| Crystal | Space group | System | Functional | Remark | Result | experiment |
|---|---|---|---|---|---|---|
| hexagonal Zr6CuP2 | P-62m | - | PET-MAD-S 1.6 (machine-learned potential) | - | lowest optical phonon at the zone centre (negative if imaginary) 117.9 cm⁻¹ | - |
| monoclinic BaCaMn4As4 | Pm | (001) biaxial strain, ε = +2% | PBEsol | - | longest distance from Ca to its first shell of neighbours 3.241 Å; strain normal to the (001) plane -1.165 % | - |
| W2Mo8AlNi | P-1 | - | HSE06 | - | density of states within about 0.4 eV of the Fermi level 0.565 states/eV per atom | - |
| monoclinic HfCr3C2N2 | C2/m | - | r²SCAN | - | density 8.655 g/cm³; mean distance to the nearest neighbour 2.046 Å; lattice constant a 11.56 Å; lattice constant b 2.867 Å; lattice constant c 4.911 Å; β of the conventional cell 114.3 ° | - |
| trigonal PbZn5S4Se2 | P3m1 | - | r²SCAN | - | theoretical band gap 0.2 eV | - |
| Sr2CoPd3Ge4 | P-4m2 | - | LDA | - | density of states within about 0.2 eV of the Fermi level 0.582 states/eV per atom; spin polarisation near the Fermi level -5.12 %; largest spin moment on one atom 0.628 μB | - |
| Hg2Zn3Se4Te | Imm2 | - | MACE-MPA-0 (machine-learned potential) | - | bulk modulus 47 GPa | - |
| BaAg2Pd | Cmcm | +1.6% biaxial strain in the (100) plane | TPSS | - | theoretical band gap 0.0 eV | - |
| K4Na2SbBi | P-6m2 | - | PBEsol | - | volume 38 Å³ per atom | - |
| V2CrTe6 | C2/m | - | MS-B86bl | - | magnetic moment 0.6 μB per atom | - |
| tetragonal Ba2CoPtN | P4/mmm | - | PET-OMat-S (machine-learned potential) | not the ground state | volume 23 Å³ per atom | - |
| orthorhombic TaNbNiAl5 | Pmm2 | - | PBEsol | - | volume 15 Å³ per atom | - |
| trigonal La2CAt2 | P-3m1 | - | rev-vdW-DF2 | - | volume 33 Å³ per atom | - |
| orthorhombic Mn2BiSb3 | Fmm2 | - | MACE-MPA-0 (machine-learned potential) | without LO-TO splitting | highest zone-center phonon 132 cm⁻¹ | - |
| K4F3Br | Pmmm | - | HSE06+BSE | - | binding energy of the lowest direct exciton 1.159 eV; energy of the lowest bright exciton 4.671 eV; refractive index at 589 nm with excitons 1.597 | - |
| trigonal Zr3CrAl2C2 | P3m1 | - | BEEF-vdW | - | formation energy -0.5 eV per atom | - |
| triclinic C9H5N | P-1 | at 1 GPa | RS-DDH | - | theoretical smallest direct gap 5.030 eV | - |
| monoclinic SrTaO2 | C2/m | - | OFR2 | - | formation energy -1.9 eV per atom | - |
| trigonal CsKZn2As2 | P-3m1 | - | r²SCAN | without LO-TO splitting | highest zone-center phonon 238 cm⁻¹ | - |
| tetragonal ErTi2Ga4 | I4/mmm | - | SevenNet-0 (machine-learned potential) | - | volume 18 Å³ per atom | volume = 17.57 Å³/atom (diffraction) |
| monoclinic HfTi2Zn2Al2 | C2/m | - | PBEsol | - | density of states within about 0.4 eV of the Fermi level 0.746 states/eV per atom | - |
| cubic TiMnCoGa | F-43m | (001) in-plane biaxial strain of -2.4%, no out-of-plane cell relaxation | PBEsol+DMFT | - | theoretical band gap 0.0 eV | - |
| C10H6Cl2AuI4N2 | P-1 | - | r2SCAN+D3(BJ)-ATM | doubtful: it includes the strain energy of another functional's geometry | formation energy 0.0 eV per atom | - |
| trigonal CsK2F3 | P-3m1 | - | evGW@r2SCAN | - | theoretical band gap 10.6 eV | - |